First-principles data

Calculations on triclinic Cs2Li2FeO4 in P-1 with r2SCAN+U shifted to the HSE06 gap yield a refractive index n at 27° from [100] (λ = 589 nm) of 1.85, a 589 nm refractive index along an indicatrix axis inclined at 25° to b of 2.05 and a principal index of refraction at λ = 589 nm with vibration direction 15° from c of 2.07.
Calculations on C14H19NO4 in P-1 with r2SCAN+rVV10 shifted to the HSE06 gap yield a refractive index n at 25° from [100] (λ = 589 nm) of 1.61, a 589 nm refractive index along an indicatrix axis inclined at 39° to b of 1.72 and a principal index of refraction at λ = 589 nm with vibration direction 44° from c of 1.88.
Calculations on rhombohedral Tl2CdGeBr6 in R3 with r2SCAN+rVV10 shifted to the HSE06 gap yield a refractive index for 589 nm light polarised normal to the c axis of 2.45 and a RI at 589 nm (along c) of 2.40.
With r2SCAN shifted to the HSE06 gap, we obtain for tetragonal Hf2Pd2InSb in I-42d a refractive index for 589 nm light polarised normal to the c axis of 4.59 and a RI at 589 nm (along c) of 5.03.
With r2SCAN+rVV10 shifted to the HSE06 gap, we obtain for CsDyGeI6 in P312 a refractive index for 589 nm light polarised normal to the c axis of 2.21 and a RI at 589 nm (along c) of 2.12.
With r2SCAN shifted to the HSE06 gap + SOC, we obtain for PbSiH2F8 in C2/m a n(589 nm) nearly ⊥ bc of 1.52, a real part of the refractive index for E ∥ b at 589 nm of 1.52 and a principal index of refraction at λ = 589 nm with vibration direction 3° from c of 1.60.
With r2SCAN+U shifted to the HSE06 gap, we obtain for orthorhombic Sr2Pb2CuFeO6 in Pmc21 a refractive index along the a axis at 589 nm of 2.55, a real part of the refractive index for E ∥ b at 589 nm of 2.42 and a RI at 589 nm (along c) of 2.44.
Calculations on beta-BIBO in P21/c with r2SCAN shifted to the HSE06 gap + SOC yield a principal index of refraction at λ = 589 nm with vibration direction 44° from c of 1.91, a refractive index n at 39° from [100] (λ = 589 nm) of 1.96 and a real part of the refractive index for E ∥ b at 589 nm of 1.97. In the lab, BiB3O6 (C2) shows a refractive index of 1.917 (single crystal, at 1064 nm, greatest principal value, 298 K).
Calculations on hexagonal HfNb4S8 in P63/mmc with r2SCAN shifted to the HSE06 gap yield a refractive index for 589 nm light polarised normal to the c axis of 4.53 and a RI at 589 nm (along c) of 3.66.
Calculations on Bi2(AsO5)(OH) in Cm with r2SCAN shifted to the HSE06 gap yield a principal index of refraction at λ = 589 nm with vibration direction 51° from c of 2.09, a refractive index n at 13° from [100] (λ = 589 nm) of 2.22 and a real part of the refractive index for E ∥ b at 589 nm of 2.25.
With r2SCAN+U shifted to the HSE06 gap, we obtain for monoclinic Li2Ni2PtO6 in C2/m a principal index of refraction at λ = 589 nm with vibration direction 11° from c of 2.29, a real part of the refractive index for E ∥ b at 589 nm of 2.88 and a refractive index n at 31° from [100] (λ = 589 nm) of 3.15.
With r2SCAN shifted to the HSE06 gap, we obtain for monoclinic Zr2Ir2SbAs in Pm a refractive index n at 35° from [100] (λ = 589 nm) of 4.45, a principal index of refraction at λ = 589 nm with vibration direction 16° from c of 4.47 and a real part of the refractive index for E ∥ b at 589 nm of 4.48.
With r2SCAN shifted to the HSE06 gap + SOC, we obtain for orthorhombic BiAlS3 in Ama2 a refractive index along the a axis at 589 nm of 3.17, a real part of the refractive index for E ∥ b at 589 nm of 3.02 and a RI at 589 nm (along c) of 3.09.
Calculations on monoclinic ZnN2H4Te in P21 with r2SCAN+rVV10 shifted to the HSE06 gap yield a refractive index at 589 nm normal to the ab plane of 2.08, a real part of the refractive index for E ∥ b at 589 nm of 2.30 and a refractive index along the a axis at 589 nm of 2.38.
With r2SCAN shifted to the HSE06 gap + SOC, we obtain for orthorhombic CdBeTe2 in Pna21 a refractive index along the a axis at 589 nm of 2.84, a real part of the refractive index for E ∥ b at 589 nm of 2.92 and a RI at 589 nm (along c) of 2.92.
Calculations on monoclinic FeAlCrO4 in C2/c with r2SCAN+U shifted to the HSE06 gap yield a principal index of refraction at λ = 589 nm with vibration direction 27° from c of 2.01, a real part of the refractive index for E ∥ b at 589 nm of 2.05 and a refractive index n at 17° from [100] (λ = 589 nm) of 2.09.
Calculations on monoclinic Tl5LaS4 in C2/m with r2SCAN+rVV10 shifted to the HSE06 gap yield a refractive index n at 23° from [100] (λ = 589 nm) of 3.64, a real part of the refractive index for E ∥ b at 589 nm of 3.85 and a principal index of refraction at λ = 589 nm with vibration direction 46° from c of 4.17.
With r2SCAN+rVV10 shifted to the HSE06 gap, we obtain for Tl3LaY2Te6 in C2/m a real part of the refractive index for E ∥ b at 589 nm of 3.34, a refractive index n at 3° from [100] (λ = 589 nm) of 3.34 and an index of refraction at 589 nm almost perpendicular to the ab-plane of 3.40.
Calculations on triclinic C10H24Cl4CuN4S2 in P-1 with r2SCAN+rVV10 shifted to the HSE06 gap yield a principal index of refraction at λ = 589 nm with vibration direction 35° from c of 1.60, a refractive index n at 28° from [100] (λ = 589 nm) of 1.77 and a 589 nm refractive index along an indicatrix axis inclined at 40° to b of 1.82.
Calculations on CsCuCl3 in C2/m with r2SCAN+rVV10 shifted to the HSE06 gap yield a refractive index n at 32° from [100] (λ = 589 nm) of 1.84, a real part of the refractive index for E ∥ b at 589 nm of 1.88 and a principal index of refraction at λ = 589 nm with vibration direction 35° from c of 1.99. When CsCuCl3 (P6122) is measured, the refractive index is 1.75 (powder, at 589 nm, in the basal plane, grain immersion).
Calculations on orthorhombic Cu2MgSe2 in Pnnm with r2SCAN shifted to the HSE06 gap yield a refractive index along the a axis at 589 nm of 3.01, a real part of the refractive index for E ∥ b at 589 nm of 3.01 and a RI at 589 nm (along c) of 3.04.
With r2SCAN+rVV10 shifted to the HSE06 gap, we obtain for triclinic C11H13CuN5O4 in P-1 a principal index of refraction at λ = 589 nm with vibration direction 41° from c of 1.58, a principal index of refraction at λ = 589 nm with vibration direction 54° from c of 1.81 and a refractive index n at 32° from [100] (λ = 589 nm) of 1.85.
Calculations on RbNpO4 in P21/c with r2SCAN shifted to the HSE06 gap yield a refractive index n at 30° from [100] (λ = 589 nm) of 2.00, a real part of the refractive index for E ∥ b at 589 nm of 2.01 and a principal index of refraction at λ = 589 nm with vibration direction 32° from c of 2.10.
With r2SCAN shifted to the HSE06 gap, we obtain for La2MgO4 in I4/mmm a refractive index for 589 nm light polarised normal to the c axis of 2.05 and a RI at 589 nm (along c) of 2.16.
Calculations on K2OsO3 in P63/m with r2SCAN shifted to the HSE06 gap yield a refractive index for 589 nm light polarised normal to the c axis of 1.81 and a RI at 589 nm (along c) of 1.70.
Calculations on monoclinic Rb2U3OsO12 in C2/m with r2SCAN shifted to the HSE06 gap yield a principal refractive index at 589 nm approximately along b* of 2.19, a principal index of refraction at λ = 589 nm with vibration direction 4° from c of 2.22 and a n(589 nm) nearly ⊥ bc of 2.27.
Calculations on triclinic C9H14Cl4 in P-1 with r2SCAN+rVV10 shifted to the HSE06 gap yield a real part of the refractive index for E ∥ b at 589 nm of 1.66, a RI at 589 nm (along c) of 1.70 and a n(589 nm) for E ⊥ bc of 1.74.
Calculations on trigonal KNa2H3 in P-3m1 with r2SCAN shifted to the HSE06 gap yield a refractive index for 589 nm light polarised normal to the c axis of 1.69 and a RI at 589 nm (along c) of 1.68.
With r2SCAN shifted to the HSE06 gap, we obtain for tetragonal Li2Sc2NiPdPb2 in P-4m2 a refractive index for 589 nm light polarised normal to the c axis of 4.73 and a RI at 589 nm (along c) of 4.54.
With r2SCAN+rVV10 shifted to the HSE06 gap, we obtain for orthorhombic copper sulphate in Pban a refractive index along the a axis at 589 nm of 2.01, a real part of the refractive index for E ∥ b at 589 nm of 1.71 and a RI at 589 nm (along c) of 2.01. In experiments on CuSO4 (chalcocyanite, Pnma), the refractive index is 1.733 (at 589 nm). In experiments on CuSO4 (hydrocyanite, orthorhombic), the refractive index is 1.733 (at 589 nm, single value listed).
With r2SCAN+rVV10 shifted to the HSE06 gap, we obtain for CsRbAs2S4 in C2 a real part of the refractive index for E ∥ b at 589 nm of 1.99, a refractive index n at 9° from [100] (λ = 589 nm) of 2.28 and an index of refraction at 589 nm almost perpendicular to the ab-plane of 3.08.
With r2SCAN+rVV10 shifted to the HSE06 gap, we obtain for monoclinic K2NaNpBr6 in P21/c a refractive index n at 14° from [100] (λ = 589 nm) of 1.72, a principal index of refraction at λ = 589 nm with vibration direction 47° from c of 1.73 and a real part of the refractive index for E ∥ b at 589 nm of 1.74.